Calculated properties

Q: What does r2SCAN meta-GGA give for Ir3Pt (space group P4/mmm)?
A: The volume per atom is 14.5 Å³ per atom.

Q: What does DFT-LDA give for Ta2VSiC4 (space group P3m1) (at the lattice parameters of Ta2NbSiC4)?
A: The density of states within about 0.2 eV of the Fermi energy is 0.595 states/eV per atom.

Q: What does r²SCAN+D3(BJ) give for LaFBr2 (space group P63/mmc)?
A: The E_f is -3.20 eV atom⁻¹.

Q: What does PET-MAD-S 1.6 (machine-learned potential) give for MgLa2Zn3Al4 (space group P-4m2)?
A: The minimum optical phonon frequency ω_min at the Γ point (imaginary modes negative) is 75.13 cm^-1.

Task: estimate the SevenNet-l3i5+D3(BJ) (machine-learned potential) result for MgZnHfO4 (space group Cm).
Answer: polycrystalline transverse sound velocity 2.842 km/s and Debye temperature from elastic constants 404.7 K

Task: estimate the PET-MAD-S 1.6 (machine-learned potential) result for BaCuIn (space group P-6m2).
Answer: volume per atom 30.1 Å³ per atom

Task: estimate the r2SCAN meta-GGA result for ordered Sc0.75Ga0.25N (space group I4/mmm).
Answer: minimum optical phonon frequency ω_min at the Γ point (imaginary modes negative) 54.91 cm^-1

Q: What does r2SCAN meta-GGA give for BaPbF6 (barium hexafluoroplumbate(IV)) (space group R-3) (+2.25% shear, axes [1-100] and [0001])?
A: The calculated Eg^dir is 4.083 eV.

Q: What does DFT (PBEsol) give for SiWO5 (space group Amm2)?
A: The E_f is -2.14 eV atom⁻¹.

Task: estimate the PET-OMat-S (machine-learned potential) result for K3CrMo2O6 (space group C2/m) (remark: not the ground state; doubtful: it relaxed to a cell whose proportions differ from the given one's by over 8%).
Answer: shear modulus (VRH average) 56.82 GPa, aggregate Young's modulus Y (VRH) 142.3 GPa, polycrystalline Poisson's ratio ν (Hill average) 0.252, vL (polycrystal) 6.150 km/s, polycrystalline transverse sound velocity 3.539 km/s and Debye temperature from elastic constants 486.1 K

Task: estimate the r2SCAN meta-GGA result for BeZn3Se2Te2 (space group Pmm2) (pressure: 3 GPa).
Answer: longest Te bond length in the first coordination shell 2.570 angstrom and volume strain εV -4.474 %

Q: What does r2SCAN meta-GGA give for Cd5SnS4Se2 (space group P-3m1) (at the lattice parameters of Pb5SnS4Se2)?
A: The average nearest-neighbor distance is 2.990 angstrom and the Cd-site bond length averaged over the 6 nearest neighbours is 2.992 angstrom.

Task: estimate the HSE06 hybrid DFT result for AgZnVS4 (space group I-4).
Answer: calculated band gap Eg 1.11 eV

Task: estimate the HSE06 hybrid DFT result for WO2 (space group Fm-3m) (+1% biaxial strain in the (001) plane).
Answer: volume per atom 9.6 Å³ per atom
Measurements on unstrained WO2 (P21/c) find a volume of 11.09 Å³/atom (diffraction).

Task: estimate the HSE03 result for Ba2TaSnO6 (space group P4/mmm) (pressure: 16 GPa).
Answer: calculated band gap Eg 0.00 eV

Q: What does DFT (PBEsol) give for Ag2CuSbS4 (space group I-42m)?
A: The E_f is -0.14 eV atom⁻¹.